First-principles data

Formula  Symmetry  Case  measured  Method  Remark  Result
Sn$_3$O$_4$ (tritin tetroxide)  P2$_1$/c, No. 14  -  Sn3O4 (P21/c): band gap = 2.46 eV (powder, nanostructure, UV-vis diffuse reflectance)  BEEF-vdW  -  calculated maximum bandgap in the neighbourhood of the Fermi energy 2.436 eV; calculated HOMO-LUMO energy gap ΔE$_{HL}$ 2.436 eV
Cu$_2$InAlTe$_4$  I$\bar{4}$2m, No. 121  Ag atom occupying a Cu lattice site, 6.25% Ag substitution  -  DD-r²SCANH  doubtful: differences from other cells or methods may come from unequal k-meshes, smearings or other settings  calculated maximum bandgap in the neighbourhood of the Fermi energy 1.178 eV; calculated HOMO-LUMO energy gap ΔE$_{HL}$ 1.178 eV
1T-platinum disulfide  -  Bi atom occupying a S lattice site, 1 of 18 replaced  -  r²SCAN+D3(BJ)-ATM  doubtful  net spin magnetization integrated over the cell 0.407 μ_B; maximum spin magnetic moment on a single atom 0.059 μ_B
zircon lutetium orthovanadate  -  (100) face, 3.5 Å thick layer  bulk LuVO4 (I41/amd): band gap = 3.76 eV (optical absorption)  r²SCAN+D3(BJ)-ATM  -  calculated direct band gap 3.870 eV
RuPN  Pmn2$_1$, No. 31  -  -  PBEsol+DMFT  -  long-time d-shell moment in the paramagnet (maximum over sites) 0.000 μ_B; largest unscreened (instantaneous) d-shell local moment 1.431 μ_B
Li$_2$TaBiO$_6$  R3, No. 146  Hf atom occupying a Ta lattice site, 1 of 7 replaced  -  r²SCAN+D3(BJ)  -  net spin magnetization integrated over the cell 1 μ_B; maximum spin magnetic moment on a single atom 0.055 μ_B
CaBiO$_2$I  Cmcm, No. 63  (110) face, 20.9 Å thick layer  -  hybrid DFT (HSE06)  -  electron affinity 2.09 eV
PbSe  P63/mmc  (11-20) surface, 4.2 Å film  -  DFT (PBEsol)  -  surface energy 0.27 J m⁻²
PtAgCu$_2$  P4/mmm, No. 123  (110) face, 3.9 Å thick layer  -  hybrid DFT (HSE06)  doubtful  DOS near E$_F$ (about ±0.2 eV) 0.281 states/eV per atom
MoPd$_2$Ge$_3$  Pmc2$_1$, No. 26  (010) face, 9.3 Å thick layer  -  DFT (PBEsol)  -  calculated band gap E$_g$ 0.00 eV
Al$_2$GeO$_5$  Cmcm, No. 63  -  -  rigid-ion Morse (force field)  doubtful: it relaxed to a cell whose proportions differ from the given one's by over 8%; without LO-TO splitting  maximum zone-center phonon frequency (no LO-TO splitting) 968 1/cm
tetragonal calcium tungstate  -  Sc atom occupying a W lattice site, 1 of 8 replaced  -  SOGGA  doubtful: it includes the strain energy of another functional's geometry  substitution energy 4.91 eV